First-principles data

When tetragonal Au4SiSe4 [#121] (temperature: 900, bands: hse06, carriers: holes, doping: 19) is calculated with AMSET without the carriers' screening of phonons (r²SCAN's bands fitted to HSE06's, with spin-orbit coupling), the AMSET thermopower at 900 K for 10¹⁹ cm⁻³ hole doping is 503 μV/K.
We ran HSE06 on tetragonal MgNiO2 [#123] (temperature: 300, grain: 20) and found that its fraction of the scattering of heat-carrying phonons arising from four-phonon (4ph) processes in an HSE06 Boltzmann transport calculation at room temperature is 7.6 % and its phonon mean-free-path at a normalised accumulated thermal conductivity of 0.5 at room temperature (Peierls–Boltzmann equation, HSE06) is 297.7 nm.
When tetragonal BaPt2B2 [#139] is calculated with LDA, the formation enthalpy is -0.36 eV per atom.
When BaSeO3 [Cc] is calculated with r²SCAN, of the electrons alone, at long wavelengths, the Δn is 0.084 and the refractive index n is 1.865.
When cubic Mg4B6O12S [#217] is calculated with r2SCAN, the formation enthalpy is -2.68 eV per atom.
We ran r2SCAN on YZr5N4 [C2/m] and found that its ρel-ph (T = 300 K, lowest-resistivity direction) is 29.33 μΩ cm.
We ran r²SCAN, Reuss's bound at 300 K on BeAlB3O7 [P-43m] and found that its bulk modulus in the Reuss approximation at room temperature from the r2SCAN meta-GGA is 200.3 GPa.
When the (130) surface of MgAl2Nb4O10 [Pnnm] is calculated with r2SCAN, the surface energy is 1.94 J/m².
When orthorhombic HgZn2S3 [#44] is calculated with HSE06, the calculated E_gap is 2.01 eV.
When rhombohedral Y5ZrN4F4 [#166] is calculated with r²SCAN+D4, the mean atomic volume is 13.7 Å^3/atom.
We ran r2SCAN on tetragonal ScMnNi2 [#123] and found that its calculated density is 6.53 g cm⁻³, its decomposition energy ΔEd (compound minus competing phases) is 56 meV/atom, its cohesive energy Ec is 4.48 eV per atom and its electronic density of states at the Fermi level N(EF) is 0.58 per eV per atom.
When CuAlSi2P4 [I-42m] is calculated with HSE06+D3, of the electrons alone, at long wavelengths, the Δn is 0.089 and the refractive index n is 3.055.
We ran PBEsol on tetragonal ordered OsGe0.25Si0.75 [#123] and found that its magnetic moment per atom is 0.00 μ_B/atom.
We ran r²SCAN+rVV10 on AuCu3-type LaSn3 and found that its mean atomic volume is 27.2 Å^3/atom. Experimentally, it has a volume of 27.34 Å³/atom (diffraction).
We ran HSE06 on rhombohedral LiCaTiTaO6 [#146] and found that its calculated minimum direct band gap is 4.79 eV and its calculated fundamental gap including spin–orbit effects is 4.69 eV.
We ran HSE06 on triclinic FeMo3S4 [#2] and found that its calculated minimum direct band gap is 1.29 eV.